* Ru5Pt4(001) surface [I4/mmm], film thickness 3.8 Å: r²SCAN+SOC calculated electronic band gap 0.0 eV
* ordered AlP0.125As0.625Sb0.25 [Cm], neutral As on the Al site (site 8 of 8), 48-atom cell, μi = μi(pure element): r²SCAN+D3(BJ) (remark: doubtful: it includes the strain energy of another functional's geometry) formation enthalpy 1.8 eV
* Fe7Co [P-6m2]: r2SCAN calculated electronic band gap 0.0 eV
* LaIrO4(001) surface [P21/c], film thickness 3.7 Å: MACE-MPA-0 (machine-learned potential) surface energy per unit area 0.9 J m⁻²
* CrMnSe4, neutral Se-site vacancy (next to 2 Cr and 1 Mn) in a sheet, supercell size: 36 atoms: r2SCAN electron work function 5.7 eV
* SnTe [Pnma]: HSE06 calculated largest eigenvalue gap in the neighborhood of the Fermi level 0.521 eV, calculated energy gap between occupied and unoccupied states 0.521 eV; vs experiment: SnTe (rock salt, Fm-3m): band gap 0.18 eV
* Cd4Zn2S5Te [P3m1], neutral Cd-on-Zn antisite (next to 4 S), 36-atom cell, from the pure elements: HSE06 (remark: doubtful: it includes the strain energy of another functional's geometry) formation enthalpy 0.1 eV
* Nb4Ru5Zn [P4/mmm], neutral Nb-site vacancy (14-fold site), 40-atom cell, μi = μi(pure element): BEEF-vdW (remark: doubtful: it includes the strain energy of another functional's geometry) formation enthalpy 1.9 eV
* La2Si2O7 [P1], F dopant on an O site (site 11 of 14), 1/28 substitution: SevenNet-0 (machine-learned potential) substitution energy 0.5 eV
* HgGaTeI [P3m1], sheet, 3 layers: HSEsol calculated minimum direct band gap 1.145 eV, reciprocal of the direction-averaged inverse hole effective mass 3.498 mₑ
* Mo2CrRuN4(11-20) surface [P3m1], film thickness 4.2 Å: r2SCAN surface energy per unit area 2.2 J m⁻²
* AgC4N3 [Ima2], Au dopant on an Ag site, 1/6 substitution: rev-vdW-DF2 (remark: doubtful: it includes the strain energy of another functional's geometry) substitution energy 0.6 eV
* ordered Hf1.5Zr0.5CS [P3m1], neutral S on the C site (next to 3 Hf and 3 Zr), supercell size: 32 atoms: AM05 D(E) averaged from about 0.4 eV below to about 0.4 eV above EF 0.282 states/eV per atom
* Au3Ag5In4 [P3m1], neutral Au on the Ag site (next to 6 Ag and 6 In), supercell size: 48 atoms: r²SCAN+SOC D(E) averaged from about 0.4 eV below to about 0.4 eV above EF 0.286 states/eV per atom
* Sc2InGaO6 [R-3]: WC (remark: doubtful: it includes the strain energy of another functional's geometry) mixing enthalpy with respect to R-3 ScInO3 and R-3 ScGaO3 2.731 meV per atom
* CoNi4 [I4/m]: r²SCAN+rVV10 magnetic moment 1.0 μ_B/atom
* La2Ir4RhGe3 [P-4m2], neutral Ir on the Ge site (4-fold site), 30-atom cell, μi = μi(pure element): PBEsol formation enthalpy 1.6 eV
* CdHgSe2 [Cm], (010) surface, 8.7 Å film: HISS calculated electronic band gap 2.0 eV
* La2Ir4ZnGe3 [P-4m2], neutral Ge on the Ir site (site 1 of 3), 30-atom cell, μi = μi(pure element): r2SCAN formation enthalpy 1.8 eV
* MgY2AlN [P4/mmm], neutral Mg on the Y site, supercell size: 40 atoms: PBEsol D(E) averaged from about 0.4 eV below to about 0.4 eV above EF 0.291 states/eV per atom
* Mg7Sc [Fm-3m], neutral Mg interstitial, 64-atom cell: r2SCAN D(E) averaged from about 0.4 eV below to about 0.4 eV above EF 0.650 states/eV per atom
* BaAg2InSn(010) surface [Imm2], film thickness 9.6 Å: PET-MAD-S 1.6 (machine-learned potential) surface energy per unit area 0.8 J m⁻²
* ordered Mg2.5Zn0.5Ga [P63/mmc], Li dopant on a Mg site (4-fold site), 1/30 substitution: r2SCAN unit-cell edge length a 4.598 Å, c lattice constant 17.64 Å, mean distance between the dopant and its 4 nearest neighbours 2.736 Å, relative change in mean atomic volume -0.292 %
* ordered Cs1.5Rb0.5CdPb [Pm], Al dopant on a Pb site (8-fold site), 1/8 substitution: HSE06 calculated largest eigenvalue gap in the neighborhood of the Fermi level 0.567 eV, calculated energy gap between occupied and unoccupied states 0.567 eV, M_tot per cell 1 Bohr magnetons, maximum atom-resolved spin moment 0.078 Bohr magnetons
* Ca3Mg2In2, slab model of the (001) surface, ca. 10 Å thick, in the ordered crystal's own setting, outermost Ca sites occupied by Sr: vdW-DF2 D(E) averaged from about 0.2 eV below to about 0.2 eV above EF 0.726 states/eV per atom
* Rh2Ge, slab model of the (100) surface, slab thickness of about 11 Å: LDA electron work function 4.8 eV
* InSbO4 [Cmmm]: SevenNet-0 (machine-learned potential) volume 13 Å^3/atom
* V2NbMoTe8 [Pmm2]: rVV10 magnetic moment 0.1 μ_B/atom
* ordered MgHfSb0.25As0.75 [Amm2]: PET-OMat-S (machine-learned potential) volume 21 Å^3/atom
* AlSiP3(100) surface [Pnma], film thickness 11.7 Å: SCAN (remark: doubtful: the cells may differ in a second way, such as a distortion that only some of them made, so their differences needn't come from the stated change) EA 5.0 eV
* Cs2PdTe2 [Immm], (010) surface, 12.3 Å film: HSE06 calculated minimum direct band gap 1.053 eV
* BaMgAsF, (100) film, about 11 Å thick (on the ordered crystal's own axes): HISS EA 2.2 eV